Simulation summary

PW91 run on cubic Co2AgAl [Fm-3m] finished: density of states within about 0.2 eV of the Fermi level = 1.251 states/eV per atom, mean Fermi velocity = 2.168 10⁵ m/s, spin polarisation near the Fermi level = -66.78 %, largest spin moment on one atom = 0.728 μB
PBE run on tetragonal CoNiSi4 [P4/mmm], uniaxially strained by -2.25% along [100], zero transverse strain finished: density of states within about 0.2 eV of the Fermi level = 0.190 states/eV per atom, energy relative to the unstrained cell = 6.174 meV/atom, uniaxial stress, positive in tension = -6.638 GPa
PBEsol run on rhombohedral MgPbPAs [R3m], lattice parameters set to MgGePAs values finished: density of states within about 0.2 eV of the Fermi level = 0.169 states/eV per atom, mean Fermi velocity = 3.706 10⁵ m/s
LDA run on orthorhombic nickel monosilicide (NiSi) [Pmmn] finished: density of states within about 0.2 eV of the Fermi level = 0.272 states/eV per atom, mean Fermi velocity = 5.907 10⁵ m/s
LDA run on orthorhombic ordered Sn0.5Ge0.5 [I2_12_12_1], biaxially strained by -2.4% in the (001) plane, cell otherwise fixed finished: density of states within about 0.2 eV of the Fermi level = 0.042 states/eV per atom
PBE run on Ba2Zr2Se3Te3 [Amm2] finished: density of states within about 0.2 eV of the Fermi level = 0.242 states/eV per atom
PBEsol run on rhombohedral Sn2Si3CGe4 [R3m] (remark: doubtful) finished: density of states within about 0.2 eV of the Fermi level = 0.139 states/eV per atom
PBE+D3 run on rhombohedral Li3Ag3Sn2 [R3m] finished: density of states within about 0.2 eV of the Fermi level = 0.250 states/eV per atom
PBE+rVV10L run on tetragonal InNaO [P4/mmm], biaxial ε∥ = +1.2%, (001) plane finished: density of states within about 0.2 eV of the Fermi level = 0.224 states/eV per atom, mean Fermi velocity = 5.371 10⁵ m/s, energy relative to the unstrained cell = 1.160 meV/atom, mean in-plane stress, positive in tension = 1.007 GPa
PBEsol run on tetragonal MnNi3 [P4/mmm] finished: density of states within about 0.2 eV of the Fermi level = 1.272 states/eV per atom, mean Fermi velocity = 1.901 10⁵ m/s, spin polarisation near the Fermi level = 43.98 %, largest spin moment on one atom = 2.819 μB [experiment: MnNi3 (alloy, Pm-3m): ordered moment = 3.2 μB (for Mn, Neutron diffraction)]
LDA run on tetragonal BaPbZrNbO6 [P4mm] finished: density of states within about 0.2 eV of the Fermi level = 0.250 states/eV per atom
PBE run on WMoN [P2/m], +4.5% shear strain between [010] and [100] finished: density of states within about 0.2 eV of the Fermi level = 0.586 states/eV per atom, energy relative to the unstrained cell = 7.675 meV/atom, shear stress = 4.602 GPa
PBEsol run on orthorhombic rhodium ditelluride (RhTe2) [Pnnm] finished: density of states within about 0.2 eV of the Fermi level = 0.726 states/eV per atom
PBEsol run on monoclinic Ni3Ag2CuSn2 [Pm], biaxial ε∥ = +0.5%, (010) plane finished: density of states within about 0.2 eV of the Fermi level = 0.484 states/eV per atom, energy relative to the unstrained cell = 0.398 meV/atom, mean in-plane stress, positive in tension = 0.949 GPa
r2SCAN run on tetragonal Ni2AlFe [P4/mmm], lattice parameters set to Ni2MnFe values finished: density of states within about 0.2 eV of the Fermi level = 0.541 states/eV per atom, mean Fermi velocity = 4.188 10⁵ m/s, spin polarisation near the Fermi level = -40.74 %, largest spin moment on one atom = 3.080 μB
LDA (VWN) run on HfSb [Pm-3m] finished: density of states within about 0.2 eV of the Fermi level = 1.030 states/eV per atom, mean Fermi velocity = 4.554 10⁵ m/s
PBE run on monoclinic Co2PtIrSi4 [Pm], lattice parameters set to Co2PtNiSi4 values finished: density of states within about 0.2 eV of the Fermi level = 0.337 states/eV per atom
PBE run on rhombohedral NbSiC2 [R3m] finished: density of states within about 0.2 eV of the Fermi level = 0.469 states/eV per atom, mean Fermi velocity = 3.320 10⁵ m/s
LDA run on Ti2CS MAX phase, at 4 gigapascals finished: density of states within about 0.2 eV of the Fermi level = 0.237 states/eV per atom
r2SCAN run on NbSSe, two-dimensional (2D) nanosheet, -0.75% in-plane uniaxial strain perpendicular to the shortest lattice vector finished: density of states within about 0.2 eV of the Fermi level = 0.912 states/eV per atom, energy relative to the unstrained cell = 0.469 meV/atom, uniaxial stress, positive in tension = -0.668 N/m
PBEsol run on tetragonal ordered Sn0.5Ge2.5V2 [I-4] finished: density of states within about 0.2 eV of the Fermi level = 0.911 states/eV per atom
LDA run on hexagonal TiWGe [P-62m] finished: density of states within about 0.2 eV of the Fermi level = 0.895 states/eV per atom
PBE run on cubic yttrium(III) phosphide (YP) [Fm-3m] finished: density of states within about 0.2 eV of the Fermi level = 0.103 states/eV per atom, shear modulus (Hill average) = 61.23 GPa, Young's modulus (Hill average) = 148.6 GPa, elastic constant C11 = 201.4 GPa, elastic constant C12 = 28.95 GPa, elastic constant C44 = 48.55 GPa
r2SCAN run on tetragonal WCo3PtPd3 [P-4m2], lattice parameters set to WCo3PtNi3 values finished: density of states within about 0.2 eV of the Fermi level = 0.560 states/eV per atom, spin polarisation near the Fermi level = -47.24 %, largest spin moment on one atom = 1.314 μB